DFT results

1. scandium manganese cadmium carbide Sc$_2$MnCdC (P4/mmm): SOGGA (remark: not the ground state; doubtful) theoretical band-gap energy 0.00 eV
2. InBP2 (P3m1): SCAN+rVV10 theoretical band-gap energy 0.00 eV
3. chromium sulfur bromide (C2/m): TPSSh theoretical band-gap energy 1.79 eV [measured: CrSBr (Pmmn): optical gap = 1.34 eV (295 K, exciton resonance from polarised reflectance)]
4. γ-lead tetragermanate: SG4 theoretical band-gap energy 3.71 eV
5. SrPbHf2O6 (Imm2), +0.75% biaxial strain in the (100) plane: r²SCAN+rVV10 theoretical band-gap energy 3.99 eV
6. Ge$_3$AsO$_4$F$_3$ (R3), at p = 4 GPa: HSE06 theoretical band-gap energy 4.75 eV
7. cesium yttrium mercury selenide CsYHgSe$_3$ (Cmcm), -0.75% uniaxial strain parallel to [010]: evGW0@r²SCAN theoretical band-gap energy 2.74 eV [measured: unstrained CsYHgSe3 (orthorhombic, Cmcm): optical gap = 2.54 eV (single crystal, (001) face)]
8. lanthanum silver titanium oxide LaAgTiO$_4$ (P4/nmm), at p = 6 GPa: HSE06 theoretical band-gap energy 3.20 eV
9. Ti6IrBi (Pm-3), at 6 GPa: PBEsol+SOC theoretical band-gap energy 0.00 eV
10. Mn$_{16}$SiGe (C2/m): r²SCAN+rVV10 theoretical band-gap energy 0.00 eV
11. Ni3Zn2Sn (P-3m1), +1.2% shear strain between [11-20] and [0001]: LDA theoretical band-gap energy 0.00 eV
12. niobyl arsenate (P4/nmm): r²SCAN theoretical band-gap energy 3.94 eV
13. LuBiC$_3$N$_6$ (R3), (0001) plane strained biaxially by +2%, remaining dimensions unchanged: LAK theoretical band-gap energy 3.36 eV
14. Lu$_2$CS (R-3m), in the unit cell of Y$_2$CS: LAK theoretical band-gap energy 0.47 eV
15. C$_3$H$_6$N$_6$O$_5$ (P2$_1$/c): HSE06+D3(BJ) theoretical band-gap energy 3.36 eV
16. LaMgPO (R-3m): PBEsol theoretical band-gap energy 1.88 eV
17. La3Pt2CuIn3 (P-62m), +1.5% shear strain between [0001] and [1-100]: PBEsol theoretical band-gap energy 0.00 eV
18. Tl$_4$CdHgSi$_2$S$_8$ (P-42m): HSE06 theoretical band-gap energy 1.75 eV
19. Ca3NdPd4 (P4/mmm): PBEsol+SOC theoretical band-gap energy 0.00 eV
20. Ir$_2$Rh$_3$Ag intermetallic (P3m1), +1.5% uniaxial strain parallel to [0001]: SCAN+rVV10 theoretical band-gap energy 0.00 eV
21. Al$_2$TeO$_6$ (P-31m), (11-20)-plane biaxial strain: +3%: r²SCAN theoretical band-gap energy 2.04 eV
22. Sr2PdAg (Fm-3m): revTPSS theoretical band-gap energy 0.00 eV
23. Cd$_4$HfSiO$_8$ (P2/m): DD-RSH-CAM theoretical band-gap energy 3.59 eV
24. Al$_3$Ga intermetallic (Pm-3m): HISS theoretical band-gap energy 0.00 eV